Simulation summary

CaZnAgIn in F-43m, #216; r²SCAN; calculated band gap: 0.00 eV
GaAlO3 in R-3, #148; DFT-LDA; calculated band gap: 4.50 eV; vs experiment: GaAlO3 (alloy, R-3c): band gap 6.45 eV (film, XPS energy-loss onset)
BaGeN in R-3m, #166; HSE12s; calculated band gap: 0.00 eV
Ag2Ga2SeSTe2 in C2, #5; HSE; calculated band gap: 1.44 eV
LiAgZnBr4 in I-4; r²SCANh; calculated band gap: 3.97 eV
Cs2GeP2 in Ibam, #72, -3.6% biaxial strain parallel to (100); HSE; calculated band gap: 1.91 eV
lithium iodide in P-3m1, #164, -0.5% [1-100] uniaxial strain; r²SCAN; calculated band gap: 4.91 eV; vs experiment: unstrained LiI (Fm-3m): band gap 5.9 eV
AlHCl in I4/mmm, #139; HSE; calculated band gap: 3.22 eV
In4NPAs2 in R3m, #160, +2% [1-100] uniaxial strain; r²SCAN+SOC; calculated band gap: 0.00 eV
Rb2PdF3Cl in Amm2, #38; HSE; calculated band gap: 3.62 eV
PbSn4SeTe4 in I4mm, #107, +2% biaxial strain parallel to (100); GGA-PBEsol; calculated band gap: 0.00 eV
Ge5SSe2Te2 in R-3m, #166; HSE; calculated band gap: 0.30 eV
K2PbSe2O8 in R-3m, -2.4% biaxial strain in the (11-20) plane; HSE; calculated band gap: 5.23 eV
GaAlB2N4 in Pm, #6; evGW@r²SCAN; calculated band gap: 5.71 eV
BiSeI in Cmc21; DD-r²SCANH; calculated band gap: 2.25 eV; vs experiment: BiSeI (Pnma): optical gap 1.28 eV (optical absorption)
Au2TiF6 in P-31m, #162, same cell size and shape as Ag2TiF6; TASK; calculated band gap: 1.58 eV
Ba4C3F in Pm-3m, #221; HSE; calculated band gap: 0.00 eV
ScGeTe3 in P-31m, #162; rVV10; calculated band gap: 0.28 eV
ScZrFeCo in P4mm, #99; HSE; calculated band gap: 0.00 eV
MgVI4 in R-3m, +1.2% uniaxial strain along [11-20]; rVV10; calculated band gap: 1.24 eV
AgAl4 in R-3m, #166; HISS; calculated band gap: 0.00 eV
Ba2TlTaO6 in Fm-3m, #225; HSE; calculated band gap: 3.95 eV
BePb3S4 in I-42m, #121; M06; calculated band gap: 1.31 eV
CsHgSb in R3m, #160; HSE; calculated band gap: 0.00 eV